Simulation summary

## Ga₃As₂Sb(010) surface (Imm2), 18.8 Å thick film
DFT-PBE results
valence band maximum below the vacuum level: 4.6 eV

## ordered GeS₀.₅Se₀.₅ (Pmc2₁), sheet, thickness of 3 layers
optB86b-vdW results
remark: doubtful
valence band maximum below the vacuum level: 4.7 eV
lab value: GeS0.5Se0.5 (alloy, Pnma): ionisation energy 5.6 eV (XPS)

## ZrGeTe4 (Cmc21), (110) surface, 7.7 Å film
HSE06@PBE results
valence band maximum below the vacuum level: 5.0 eV

## ordered Ge₀.₇₅Si₀.₂₅(101̄0) surface (P6₃mc), 10.4 Å thick hydrogen-passivated film
PW91 results
valence band maximum below the vacuum level: 4.5 eV

## cristobalite-type GeO₂(100) surface (P4₁2₁2), 9.9 Å thick film
DFT-r2SCAN results
valence band maximum below the vacuum level: 8.7 eV

## B₆N₃AsP₂(101̄0) surface (P31m), 13.0 Å thick film
DFT (LDA) results
valence band maximum below the vacuum level: 4.4 eV

## ordered MoSe₀.₅S₁.₅ (Cm), sheet, layer count 1
rev-vdW-DF2 results
valence band maximum below the vacuum level: 5.9 eV

## PbSnSSe(112̄0) surface (R3m), 6.4 Å thick film
HSE06@PBE results
valence band maximum below the vacuum level: 4.7 eV

## WAlN₂(112̄0) surface (P3m1), 5.9 Å thick film
DFT-PBEsol results
valence band maximum below the vacuum level: 3.9 eV

## Ga₂SbBi(112̄0) surface (R3m), 4.5 Å thick film
DFT-PBE results
valence band maximum below the vacuum level: 4.6 eV

## Cu₂GeTe₃(100) surface (Imm2), 4.3 Å thick film
DFT-PBEsol results
valence band maximum below the vacuum level: 4.6 eV

## ordered CdS₀.₅Se₀.₅(112̄0) surface (P3m1), 8.6 Å thick film
HSE06@PBE results
valence band maximum below the vacuum level: 6.6 eV

## CaHfO₂F₂(112̄0) surface (R3m), 3.7 Å thick film
DFT-PBE results
valence band maximum below the vacuum level: 5.9 eV

## BiSb₃Te₆ (Cm), sheet, layer count 1
DFT (LDA) results
valence band maximum below the vacuum level: 4.5 eV

## LiAgCl2 (R3m), (11-20) surface, 4.0 Å film
DFT-HSE06 results
valence band maximum below the vacuum level: 7.3 eV

## ordered InTe₀.₅S₀.₅, sheet
DFT-PBEsol results
remark: doubtful
valence band maximum below the vacuum level: 5.5 eV

## ordered ZnS₀.₅Se₀.₅(112̄0) surface (P3m1), 5.9 Å thick film
HSE06@PBE results
valence band maximum below the vacuum level: 6.8 eV

## MgBeO₂(112̄0) surface (P3m1), 13.5 Å thick film
DFT-r2SCAN results
valence band maximum below the vacuum level: 5.4 eV

## Ga4AlP4As (Imm2), (100) surface, 5.8 Å film
DFT-PBEsol results
valence band maximum below the vacuum level: 5.3 eV

## rosiaite-type CaSb₂O₆(112̄0) surface, 10.5 Å thick film
DFT-r2SCAN results
valence band maximum below the vacuum level: 7.5 eV

## rock-salt CaTe(001) surface (Fm3̄m), 15.7 Å thick film
DFT-HSE06 results
valence band maximum below the vacuum level: 5.1 eV

## TiGeCSi (P3m1), (11-20) surface, 5.4 Å film
DFT-PBE results
valence band maximum below the vacuum level: 4.6 eV

## scotlandite (PbSO₃), (010) surface, 8.0 Å thick film
DFT-PBEsol results
valence band maximum below the vacuum level: 6.0 eV

## GeAsSe (Pnna), sheet, thickness of 3 layers
PBEsol+D3(BJ) results
valence band maximum below the vacuum level: 5.4 eV

## Si2N2O (Cmc21), (010) surface, 11.0 Å film
HSE06@PBE results
valence band maximum below the vacuum level: 7.5 eV

## HfNI, sheet, under -2% of biaxial strain in its plane
DFT-PBEsol results
valence band maximum below the vacuum level: 4.7 eV

## ZnTe(101̄0) surface (P6₄22), 13.5 Å thick film
DFT-PBE results
valence band maximum below the vacuum level: 4.9 eV
lab value: ZnTe (F-43m): ionisation energy 5.79 eV

## KCaCO3F, (11-20) film, about 8 Å thick, with S for the outermost O
DFT-PBEsol results
valence band maximum below the vacuum level: 5.5 eV

## BeZn₃S₃Se(112̄0) surface (R3m), 9.4 Å thick film
PBE+D3(BJ) results
valence band maximum below the vacuum level: 5.9 eV

## ZnInAlO₄(112̄0) surface (R3m), 6.6 Å thick film
DFT-HSE06 results
valence band maximum below the vacuum level: 7.2 eV

## Zr₄N₄Cl₃I, sheet
DFT-PBE results
remark: doubtful
valence band maximum below the vacuum level: 6.6 eV

## B1 YN(110) surface, 10.4 Å thick film
DFT-PBEsol results
valence band maximum below the vacuum level: 3.0 eV